Simulation summary

According to DFT-PBE, B4 Fe2 Ni1 Pd1 [Pm] has a theoretical electronic band gap of 0.00 eV. At the DFT-PBEsol level, Fe3 Mo1 O12 Sr4 [P4/mmm] (-3% uniaxial strain along [100]) shows a theoretical electronic band gap of 0.00 eV. According to mBJ, Ge1 Mg2 O6 Zr1 [R3] has a theoretical electronic band gap of 5.53 eV. According to DFT-PBEsol, Ge2 Si1 Sn3 [Imm2] has a theoretical electronic band gap of 0.00 eV. At the DFT-PBEsol level, Ag1 Ga1 O2 [P63/mmc] (on the lattice of ScAgO2) shows a theoretical electronic band gap of 0.30 eV. Experimentally, unstrained Ag1 Ga1 O2 (β, cristobalite type) has a band gap of 2.18 eV. At the DFT-PBEsol level, hafnium mononitride [P63/mmc] (+3% biaxial strain in the (0001) plane, other dimensions held) shows a theoretical electronic band gap of 0.00 eV. When unstrained HfN (Fm-3m) is measured, the band gap is 0 eV (a metal, no gap). According to WC, Hf1 Pt4 Si3 [Pm] has a theoretical electronic band gap of 0.00 eV. At the DFT (r2SCAN) level, Al5 Co1 [R-3c] shows a theoretical electronic band gap of 0.00 eV. At the DFT-PBE level, a 2D slab of tin(II) sulfide shows a theoretical electronic band gap of 1.39 eV. According to DFT-PBEsol, lithium bismuthate [R-3c] has a theoretical electronic band gap of 0.58 eV. Experimentally, LiBiO3 (Pccn) has a band gap of 1.63 eV. According to DFT-PBEsol, a 2D slab of Nb1 Pt1 S4 has a theoretical electronic band gap of 0.00 eV. According to r2SCAN+rVV10, Hg1 Mg6 Sn1 [P4/mmm] has a theoretical electronic band gap of 0.00 eV. According to mBJ, O6 Si2 Sn1 [C2] has a theoretical electronic band gap of 5.46 eV. At the DFT-PBE level, CsI [Fm-3m] shows a theoretical electronic band gap of 4.06 eV. Measurements on CsI (Pm-3m) find a band gap of 6.14 eV (9 K, three-photon spectroscopy). At the DFT-PBEsol level, Ga2 N1 P1 [P3m1] (+3% biaxial strain in the (0001) plane, other dimensions held) shows a theoretical electronic band gap of 0.00 eV. At the HSEsol level, As1 B2 N1 [P-4m2] (-0.5% uniaxial strain along [001]) shows a theoretical electronic band gap of 0.64 eV.